With r²SCAN, we obtain for Mg3Au4Zn (Im-3m) a net magnetic moment of 0.00 μB per atom.

With HSE06+D3, we obtain for orthorhombic CdSbP (I212121) a net magnetic moment of 0.00 μB per atom.

Calculations on a (11-20)-oriented hexagonal Nb5Si3B surface (P63/mcm) with GGA-PBEsol yield a work function of 4.51 eV.

Calculations on orthorhombic NbNiAl (Amm2) with r²SCAN yield a spin polarisation of the current, negative for the minority spin of 11 %, a lowest plasma frequency of any direction of 1.74 eV, a highest plasma frequency of any direction of 2.64 eV, a resistivity times mean free path of 19.2 10⁻¹⁶ Ω m², a resistivity times mean free path, along the best axis of 14.8 10⁻¹⁶ Ω m² and a resistivity times mean free path, along the worst axis of 32.3 10⁻¹⁶ Ω m².

With HSE06+D3, we obtain for monoclinic Hg2ZnTe3 (Cc) a net magnetic moment of 0.00 μB per atom.

With r2SCAN+rVV10, we obtain for InSb-IV (Cmcm) a net magnetic moment of 0.00 μB per atom.

Calculations on tetragonal PtS (P42/m) with HSE yield a calculated least direct gap of 1.39 eV, a calculated band gap with spin-orbit coupling of 1.21 eV, a density of 11.05 g/cm³ and an energy above competing phases of 53 meV/atom. Experimentally, PtS (P42/mmc) has an optical gap of 0.8 eV (300 K, direct), an optical gap of 1.4 eV (at an unstated temperature, by diffuse reflectance) and a density of 10.25 g/cm³.

Calculations on tetragonal MgPd5Te (P4/mmm) with r²SCAN yield a net magnetic moment of 0.00 μB per atom.